r2SCAN+rVV10 predicts that Th2SiTe2 [#166] has a mean atomic volume of 34.4 Å³ per atom.
DFT-PBE predicts that CeLaAsTe [#11] has an enthalpy of formation of -1.53 eV/atom.
r2SCAN+rVV10 gives Mg(ClO3)2·2H2O [P21/c] a magnetization M of 0.00 μB per atom.
DFT (r2SCAN) predicts that IrYSi3 [#107] has a mass density of 7.12 g/cm³, a formation energy with respect to competing phases of -1 meV atom⁻¹, a cohesion energy of 5.88 eV/atom and a total density of states (TDOS) at E_F of 0.25 per eV per atom.
GW (G₀W₀@r2SCAN) gives PrRbSe2 [#166] (remark: 4f levels left out) a calculated bandgap energy of 3.46 eV.
Experiment gives RuSr3NaO6 (R-3c) a volume of 13.94 Å³/atom (diffraction). DFT (r2SCAN) predicts that RuSr3NaO6 [#167] has a mean atomic volume of 14.0 Å³ per atom.
DFT-PBE gives alpha-CsSb [#19] a magnetization M of 0.00 μB per atom.
r2SCAN+rVV10 predicts that TcVI6 [#84] has a magnetization M of 0.00 μB per atom.